First-principles data

Calculations on Ag3Pd5 [Cm] with DFT-PBEsol yield a cell volume per atom of 15.3 A^3/atom. Calculations on Ca2Sr2SiGe [P-4m2] with DFT-PBEsol yield a cell volume per atom of 32.9 A^3/atom. Calculations on CuSnO2 [Imma] with HSE06+D3 (remark: not the ground state) yield a cell volume per atom of 17.2 A^3/atom. Calculations on Hf3V [Cmcm] with DFT-PBEsol yield a cell volume per atom of 19.4 A^3/atom. With MACE-MPA-0 (machine-learned potential), we obtain for γ-Cu3Sn [Fm-3m] (under 16 GPa pressure) a cell volume per atom of 13.0 A^3/atom. Experiment gives Cu3Sn (Cmcm) at ambient pressure a volume of 14.28 Å³/atom (293 K, diffraction). Calculations on rock-salt HfN (+1.2% uniaxial strain parallel to [111]) with DFT-PBEsol yield a cell volume per atom of 11.5 A^3/atom. In the lab, unstrained HfN (Fm-3m) shows a volume of 11.53 Å³/atom (diffraction). With DFT-r2SCAN, we obtain for Si [C2/m] (+3.6% isotropic strain within the (010) plane) a cell volume per atom of 22.2 A^3/atom. Experiment gives unstrained Si (Fd-3m) a volume of 20.02 Å³/atom (diffraction). With DFT-PBEsol, we obtain for Y2Li2In [P4/mbm] a cell volume per atom of 22.9 A^3/atom. With PET-OMAD-S+D3(BJ) (machine-learned potential), we obtain for C4HN5 [P21/c] (+1% uniaxial strain parallel to [100]) a cell volume per atom of 12.1 A^3/atom. Measurements on unstrained C4HN5 (P21/c) find a volume of 12.52 Å³/atom (110 K, diffraction). With DFT-r2SCAN, we obtain for scheelite-type CaWO4 a cell volume per atom of 13.1 A^3/atom. In experiments on it, the volume is 13.03 Å³/atom (diffraction). Calculations on pyrochlore Bi2Ir2O7 with PET-OMat-S (machine-learned potential) yield a cell volume per atom of 12.9 A^3/atom. With DFT-HSE06, we obtain for KNbSe2 [P63/mmc] a cell volume per atom of 22.6 A^3/atom. Experimentally, it has a volume of 22.34 Å³/atom (diffraction). Calculations on CsMnFeCl6 [P312] with DFT-PBEsol (remark: not the ground state) yield a cell volume per atom of 29.5 A^3/atom. Calculations on CoNi5In2 [I4/mmm] with AM05 yield a cell volume per atom of 12.5 A^3/atom. Calculations on WMo2VSe8 [P3m1] with vdW-DF2 yield a cell volume per atom of 23.4 A^3/atom. With LAK, we obtain for RaCaScSbO6 [F-43m] a cell volume per atom of 13.9 A^3/atom. Calculations on LaDyNi4Ga2 [P-6m2] with PET-OMat-S (machine-learned potential) yield a cell volume per atom of 17.3 A^3/atom. Calculations on SrCuSi2 [Cmcm] with DFT-HSE06 yield a cell volume per atom of 19.2 A^3/atom. Calculations on Ba2SrO3 [C2/m] (chemically ordered, C2) with DFT-PBEsol yield a cell volume per atom of 19.4 A^3/atom. Calculations on Fe5CoNi6 [Immm] with DFT-PBEsol yield a cell volume per atom of 10.7 A^3/atom. Calculations on Hf2Ni3Si4 [P-3m1] with DFT-PBEsol yield a cell volume per atom of 15.0 A^3/atom. Calculations on Cs2AsGeH [P21/m] with rev-vdW-DF2 yield a cell volume per atom of 31.2 A^3/atom. With DFT-HSE06, we obtain for Ni3Ga [I4/mmm] a cell volume per atom of 11.1 A^3/atom. Calculations on PdAuAl2 [P4/mmm] with PET-MAD-S 1.6 (machine-learned potential) yield a cell volume per atom of 15.0 A^3/atom. With r²SCAN+rVV10, we obtain for Ta5WCr4 [P4/mmm] a cell volume per atom of 15.0 A^3/atom. Calculations on BaMgAg2V2O8 [P-3] (+0.8% uniaxial strain parallel to [0001]) with PET-OMat-S (machine-learned potential) yield a cell volume per atom of 14.3 A^3/atom. Calculations on PuIn3 [Pm-3m] with HSE12s (remark: not the ground state) yield a cell volume per atom of 25.2 A^3/atom. Calculations on stannite-type Cu2MnGeSe4 with DFT-PBEsol yield a cell volume per atom of 21.6 A^3/atom. Calculations on Ba4Zr3O10 [I4/mmm] (under 12 GPa pressure) with SevenNet-l3i5+D3(BJ) (machine-learned potential) yield a cell volume per atom of 14.8 A^3/atom. Calculations on Ca2ScAgS4 [P2/m] with DFT-PBEsol yield a cell volume per atom of 20.3 A^3/atom. With DFT (LDA), we obtain for MgZn3Se4 [P-43m] a cell volume per atom of 23.2 A^3/atom. With rVV10, we obtain for C18H16O4S2 [P21/c] (under 2 GPa pressure) a cell volume per atom of 8.9 A^3/atom. Measurements on C18H16O4S2 (P21/c) at ambient pressure find a volume of 10.39 Å³/atom (293 K, diffraction).